compound; space group; case; theory; remark; result; lab value
KI (potassium iodide); Fm-3m, No. 225; -; PBE+D3(BJ); -; reciprocal of the direction-averaged inverse hole effective mass 1.011 m₀; -
potassium tantalum niobium oxide K₂TaNbO₆; Fm-3m, No. 225; -; DFT (PBE); -; average electron effective mass 0.40 m₀; -
iron cobalt carbide FeCoC₂; Pmc2₁, No. 26; -; DFT (PBE); -; "ρ_calc 7.018 g/cm³; average nearest-neighbour interatomic distance 1.730 Å; a-axis length 2.526 Å; lattice parameter b 3.761 Å; lattice constant c 6.914 Å; avg. NN distance at the C site (2 neighbors) 1.502 Å"; -
ordered SnSe₀.₂₅Te₀.₇₅; P4/mmm, No. 123; -4.5% isotropic strain within the (001) plane; DFT (PBE); -; "strain energy per atom 56.91 meV atom⁻¹; direction-averaged in-plane stress σ_ip (positive for tension) -7.184 GPa"; -
MgCdSe2; P3m1; -; DFT-LDA; -; average electron effective mass 0.11 m₀; -
barium iron niobium oxide BaFe₂NbO₆; R3, No. 146; -; DFT (PBEsol); -; "ρ_calc 6.031 g/cm³; average nearest-neighbour interatomic distance 2.021 Å; a-axis length 5.375 Å; lattice constant c 14.46 Å; avg. NN distance at the Nb site (6 neighbors) 2.013 Å"; -
Co2Ni3Si10; Immm; -; DFT (PBEsol); -; longest Si bond length in the first coordination shell 2.713 Å; -
ordered Ge₀.₂₅Si₀.₇₅; P2₁/m, No. 11; -; CHGNet 0.3.0 (machine-learned potential); without LO-TO splitting; highest Γ-point phonon frequency 347 cm^-1; Ge0.25Si0.75 (diamond-type random alloy, Fd-3m): highest zone-centre phonon 502 cm⁻¹ (film, 300 K, Raman scattering)
ordered Hf₀.₇₅Zr₀.₂₅O₂; Amm2, No. 38; +1.5% isotropic strain within the (001) plane; DFT (PBE); -; "a-axis length 3.652 Å; lattice parameter b 7.300 Å; lattice constant c 10.43 Å; ρ_calc 9.018 g/cm³; average nearest-neighbour interatomic distance 2.081 Å; smallest first-neighbour distance of hafnium 2.076 Å"; -
gold germanide Au₄Ge₃; R-3m, No. 166; -; PBE+D3; doubtful: it relaxed to a cell whose proportions differ from the given one's by over 8%; E_form 0.10 eV/atom; -
Co3InN; Pm-3m; -; DFT (PBEsol); -; "density of states at the Fermi energy 0.599 states/eV per atom; spin polarization P close to the Fermi level -25.33 %; maximum local spin moment 0.877 Bohr magnetons"; -
ZnSe (zinc(II) selenide); P4/nmm, No. 129; ε_biax = +3% in the (001) plane, all other strains zero; r²SCAN+D3(BJ); -; softest optical mode frequency at q = 0 (negative if unstable) 81.89 cm^-1; -
intermetallic MnFePdNi₅; Amm2, No. 38; [010] axis strained uniaxially by -1.2%; DFT (PBE); -; net spin moment 1.22 μB/atom; -
ordered Ge₂.₅Sn₀.₅N₄; Pm, No. 6; -; PET-MAD-S 1.6 (machine-learned potential); -; softest optical mode frequency at q = 0 (negative if unstable) 83.75 cm^-1; -
vanadium platinum sulfide VPtS₄; P2/m, No. 10; 2 GPa; PBE+D3(BJ); -; calculated band-gap energy 0.00 eV; -
cadmium zinc selenide CdZn₂Se₃; P3m1, No. 156; -; HSE06@PBE; -; calculated band-gap energy 1.74 eV; -
TiMoS₂Te₂; P-6m2, No. 187; +1.5% isotropic strain within the (0001) plane; DFT-LDA; -; "DOS near E_F (about ±0.2 eV) 0.629 states/eV per atom; maximum local spin moment 0.000 Bohr magnetons; spin polarization P close to the Fermi level 18.68 %"; -
lanthanum yttrium gallium oxide LaYGa₂O₆; P4/mmm, No. 123; -; SevenNet-0 (machine-learned potential); -; incompressibility 180 GPa; -
zirconium niobium nitride ZrNb₂N₃; Immm, No. 71; -1% isotropic strain within the (001) plane; DFT (PBEsol); -; volume per atom 10.8 A^3/atom; -
WC-type tantalum arsenide; -; -3% isotropic strain within the (0001) plane; optB88-vdW; without LO-TO splitting; highest Γ-point phonon frequency 242 cm^-1; unstrained TaAs (non-centrosymmetric body-centred tetragonal, I41md): highest zone-centre phonon 260.9 cm⁻¹ (single crystal, 300 K, polarized Raman scattering)
Al₂GeSiO₇; Cm, No. 8; ε_biax = +1% in the (001) plane, all other strains zero; r2SCAN meta-GGA; doubtful; reciprocal of the direction-averaged inverse hole effective mass 2.733 m₀; -
B20 cobalt monosilicide; -; ε_biax = +1% in the (001) plane, all other strains zero; PET-OMAD-S (machine-learned potential); -; "strain energy per atom 3.372 meV atom⁻¹; direction-averaged in-plane stress σ_ip (positive for tension) 4.993 GPa"; -
cobalt nickel silicide CoNi₃Si₄; Pm, No. 6; +1.5% isotropic strain within the (010) plane; PET-OMAD-S (machine-learned potential); -; volume per atom 11.8 A^3/atom; -
zinc-blende BeS; F-43m; -3% uniaxial strain along [001]; DFT (PBE); -; "reciprocal of the direction-averaged inverse hole effective mass 0.455 m₀; strain energy per atom 4.979 meV atom⁻¹; uniaxial stress (tension positive) -3.555 GPa"; -